Calculated properties

With revTPSS, we obtain for rhombohedral AgYF<sub>4</sub> (R-3m, No. 166) (remark: doubtful: it includes the strain energy of another functional's geometry) an energy of formation of -2.97 eV/atom.
Calculations on tetragonal Ca<sub>2</sub>TeSe (P4/mmm, No. 123) ((1,1) superlattice) with LDA (remark: doubtful) yield a mean electron mass of 0.34 m_e.
With MACE-MPA-0 (machine-learned potential), we obtain for orthorhombic TiNbCo<sub>2</sub>Pt<sub>2</sub>Al<sub>2</sub> (Pmmm, No. 47) ((1,1) superlattice) an energy of formation of -0.58 eV/atom.
Calculations on tetragonal CsKSn<sub>2</sub>I<sub>6</sub> (P4/mmm, No. 123) ((1,1) superlattice) with revPBE+D3(BJ) yield a mean electron mass of 0.10 m_e.
Calculations on trigonal Re<sub>2</sub>Mo<sub>2</sub>S<sub>2</sub>Se<sub>5</sub>Te (P3m1, No. 156) ((2,2) superlattice) with PBEsol yield a density of states within about 0.4 eV of the Fermi level of 0.456 states/eV per atom.
Calculations on tetragonal WSi2 (I4/mmm) with LDA yield a density of states within about 0.4 eV of the Fermi level of 0.122 states/eV per atom, a shear modulus (Hill average) of 205.2 GPa, a Young's modulus (Hill average) of 478.8 GPa, an elastic constant C11 of 457.0 GPa, an elastic constant C12 of 128.0 GPa and an elastic constant C13 of 103.4 GPa. Measurements on it find a shear modulus of 204 GPa, a Young's modulus of 467.9 GPa, a C11 of 442.8 GPa, a C12 of 121.7 GPa and a C13 of 81 GPa.
Calculations on a sheet of MoSe2 with HSE06@PBE yield a theoretical band gap of 2.02 eV.
With PBEsol, we obtain for antiperovskite Ti<sub>3</sub>InC an energy of formation of -0.63 eV/atom.
With MACE-MPA-0 (machine-learned potential), we obtain for rhombohedral K<sub>2</sub>SeBr<sub>3</sub>Cl<sub>3</sub> (R3m, No. 160) ((1,1) superlattice) a volume of 32.4 Å³/atom.
With PBEsol, we obtain for trigonal Zn<sub>2</sub>SeS (P3m1, No. 156) ((4,4) superlattice) a volume of 20.8 Å³/atom.
Calculations on rhombohedral BiFeO<sub>3</sub> (R3c, No. 161) with WC (remark: not the ground state) yield a theoretical band gap of 0.00 eV.
Calculations on hexagonal MgScAu<sub>6</sub> (P-6m2, No. 187) ((1,1) superlattice) with MACE-MPA-0 (machine-learned potential) yield a bulk modulus of 111 GPa.
With r²SCAN, we obtain for tetragonal SrS<sub>2</sub> (I4/mmm, No. 139) a volume of 26.7 Å³/atom.
Calculations on orthorhombic RbCuS<sub>2</sub> (Cmcm, No. 63) with PBEsol (remark: doubtful) yield a hole mass (harmonic mean over directions) of 2.018 m_e.
Calculations on chalcopyrite AgInTe<sub>2</sub> with r²SCAN yield a hole mass (harmonic mean over directions) of 0.148 m_e.
Calculations on Zn4P2IBr (P3m1) (1 + 1 superlattice) with PET-OMat-S+D3(BJ) (machine-learned potential) yield a volume of 24.3 Å³/atom.
With PBEsol, we obtain for trigonal AlInB<sub>2</sub>N<sub>4</sub> (P3m1, No. 156) ((1,1) superlattice) a hole mass (harmonic mean over directions) of 0.852 m_e.
With PBE+D3(BJ), we obtain for a sheet of InPN<sub>2</sub> (parallel bilayer, N-on-N stacking) a lattice constant a of 2.991 Å, a mean distance to the nearest neighbour of 1.812 Å, a height between the outermost atoms of 10.86 Å and a spacing of the two layers' centres of 7.126 Å.
With PBEsol, we obtain for HfWC (P3m1) a lattice constant a of 3.093 Å, a lattice constant c of 4.988 Å, a density of 15.04 g/cm³, a mean distance to the nearest neighbour of 2.172 Å and a mean distance from Hf to its 3 nearest neighbours of 2.235 Å.
With MACE-MPA-0 (machine-learned potential), we obtain for Sr2Pd4As2SbP (P4mm) (2 + 2 superlattice) an energy of formation of -0.77 eV/atom.
Calculations on a sheet of WSTe (two layers, turned 180°, S over a hollow) with LDA (remark: doubtful) yield an electron affinity of 3.28 eV.
With PET-MAD-S 1.6 (machine-learned potential), we obtain for ZnCdHg2S4 (Pm) (2 + 2 superlattice) a volume of 24.2 Å³/atom.
With LDA, we obtain for a sheet of TaSSe (parallel-stacked bilayer, Se on top of S) a density of states within about 0.2 eV of the Fermi level of 0.811 states/eV per atom.
With PBEsol, we obtain for tetragonal BaSrTi<sub>2</sub>O<sub>6</sub> (P4mm, No. 99) ((1,1) superlattice) a hole mass (harmonic mean over directions) of 1.262 m_e.
With PBE, we obtain for monoclinic NiPdGe<sub>2</sub> (P2<sub>1</sub>/m, No. 11) ((1,1) superlattice) an energy of formation of -0.37 eV/atom.
With PBEsol, we obtain for tetragonal RbLiSe (P4/nmm, No. 129) a mean electron mass of 0.25 m_e.
With PBE, we obtain for ordered VS0.5Se0.5Te (P3m1) a net moment of 0.27 μB/atom.
Calculations on a sheet of BiSbSe<sub>2</sub>Te (parallel bilayer, Se-on-Se stacking) with rVV10 yield an ionization energy of 5.62 eV.
With HSE06@PBE, we obtain for wurtzite AlN a theoretical band gap of 5.36 eV. In experiments on AlN (P63mc), the band gap is 5.9 eV (wurtzite, 300 K).
Calculations on tetragonal Cs<sub>2</sub>Sn<sub>2</sub>IBrCl<sub>4</sub> (P4/mmm, No. 123) ((2,2) superlattice) with PET-MAD-S 1.6 (machine-learned potential) yield an energy of formation of -1.54 eV/atom.
With PBE+D3(BJ), we obtain for trigonal NbWSe<sub>2</sub>Te<sub>2</sub> (P3m1, No. 156) a volume of 22.6 Å³/atom.
Calculations on a sheet of WS<sub>2</sub> (parallel bilayer, S-on-S stacking) with r²SCAN yield an ionization energy of 5.68 eV.